{"formula": "tetragonal HfNbCN", "sg": "P4/mmm, #123", "xc": "SevenNet-l3i5 (machine-learned potential)", "Voigt–Reuss–Hill shear modulus [GPa]": 135.9, "E_VRH [GPa]": 351.9, "c11 [GPa]": 471.5, "c12 [GPa]": 249.8, "c13 [GPa]": 157.1, "c33 [GPa]": 506.1}
{"formula": "beta-Si3N4", "case": "starting from the P63 structure", "xc": "PBE", "Voigt–Reuss–Hill shear modulus [GPa]": 120.6, "E_VRH [GPa]": 308.5, "c11 [GPa]": 402.4, "c12 [GPa]": 180.8, "c13 [GPa]": 102.4, "experiment": "shear modulus 121 GPa (ceramic, hot-pressed NC-132, with sintering additive, uncorroded), Young's modulus 300 GPa (ceramic, hot-pressed tool material), C11 438 GPa (β, ceramic, single-crystal constants from X-ray elastic constants via Kröner model, gas-pressure sintered, X-ray diffraction sin²ψ), C12 195 GPa (β, single crystal), C13 127 GPa (single crystal, Brillouin scattering)"}
{"formula": "CuAu-ordered InGaP2", "sg": "P-4m2", "xc": "r²SCAN", "Voigt–Reuss–Hill shear modulus [GPa]": 43.62, "E_VRH [GPa]": 110.1, "c11 [GPa]": 142.7, "c12 [GPa]": 29.52, "c13 [GPa]": 58.02}
{"formula": "hexagonal CoCu", "sg": "P-6m2, #187", "xc": "EAM (force field)", "Voigt–Reuss–Hill shear modulus [GPa]": 61.03, "E_VRH [GPa]": 160.0, "c11 [GPa]": 236.5, "c12 [GPa]": 120.6, "c13 [GPa]": 71.97, "c33 [GPa]": 267.9}